First-principles data

CdS (space group P63/mmc) | PBEsol (remark: doubtful) | mean electronic relative permittivity: 9.925 | long-wavelength refractive index (mean over directions): 3.150 [experiment: CdS (P63mc): electronic permittivity = 5.26; CdS (wurtzite, P63mc): refractive index = 2.506 (at 589 nm, 293 K)]
cubic O2Ti (space group Fd-3m) | LDA | mean electronic relative permittivity: 3.246 | long-wavelength refractive index (mean over directions): 1.802 | birefringence (extraordinary less ordinary index): 0.000 | lowest optical phonon at the zone centre (negative if imaginary): 30.99 cm⁻¹ [experiment: O2Ti (anatase, I41/amd): refractive index = 2.55 (powder); O2Ti (rutile, P42/mnm): electronic permittivity = 7.37 (weighted mean over directions), size of the birefringence = 0.287 (at 589 nm)]
tetragonal AlAs2Ga (space group P-4m2), on the lattice of GaAlP2 | RPBE | mean electronic relative permittivity: 9.914
monoclinic BIn2N5Sc2 (space group Cm) | PBEsol (remark: doubtful) | mean electronic relative permittivity: 8.484 | long-wavelength refractive index (mean over directions): 2.913
trigonal AlCu2InO4 (space group P-3m1), on the lattice of Cu2GaAlO4 | PBEsol | mean electronic relative permittivity: 5.849
orthorhombic MoO6W (space group Cmm2) | PBE (remark: doubtful) | mean electronic relative permittivity: 5.732 | long-wavelength refractive index (mean over directions): 2.394
vacancy-ordered double perovskite Br6PtRb2 | PBE (remark: doubtful) | mean electronic relative permittivity: 3.722 | long-wavelength refractive index (mean over directions): 1.929
hexagonal ILi | PBE+D3 | mean electronic relative permittivity: 3.248 | long-wavelength refractive index (mean over directions): 1.802 | birefringence (extraordinary less ordinary index): 0.014 [experiment: ILi (Fm-3m): electronic permittivity = 3.82 (square of refractive index, labelled sodium D line), refractive index = 1.955 (at 589.3 nm)]
tetragonal AgAlTe2 (space group I-42d), +1.6% biaxial strain in the (001) plane, other dimensions held | PBE (remark: doubtful) | mean electronic relative permittivity: 8.894 | long-wavelength refractive index (mean over directions): 2.982
cubic GaN, at 4.5 GPa | PBE | mean electronic relative permittivity: 5.949 [experiment: GaN (zinc blende, F-43m) at ambient pressure: electronic permittivity = 5.35 (single crystal, 300 K)]
MgZnO2 (space group R-3m) | r2SCAN | mean electronic relative permittivity: 3.716
w-BN (space group P6_3mc) | PBE | mean electronic relative permittivity: 4.585 | long-wavelength refractive index (mean over directions): 2.141 | birefringence (extraordinary less ordinary index): 0.037 [experiment: BN (F-43m): refractive index = 2.1 (300 K, infrared); BN (cubic): electronic permittivity = 4.5 (polycrystal, 298 K, hot-pressed compact of crystallites, infrared reflectivity oscillator analysis); BN (hexagonal layered (hBN), P63/mmc): size of the birefringence = 0.9 (single crystal, at 250 nm, optically negative, imaging spectroscopic ellipsometry)]
half-Heusler HfNiSi, at 4 GPa | PBE (remark: doubtful) | mean electronic relative permittivity: 19.49 | long-wavelength refractive index (mean over directions): 4.414
rhombohedral AlCoO3 (space group R-3), at 9 GPa | PBEsol (remark: doubtful) | mean electronic relative permittivity: 7.744 | long-wavelength refractive index (mean over directions): 2.783
NaLiTa2Se6 (space group R3) | PBE (remark: doubtful) | mean electronic relative permittivity: 18.22 | long-wavelength refractive index (mean over directions): 4.268
trigonal MgSe4Zn3 (space group P3m1), on the lattice of MgZn3S4 | PBEsol | mean electronic relative permittivity: 6.566 | long-wavelength refractive index (mean over directions): 2.562 | birefringence (extraordinary less ordinary index): -0.018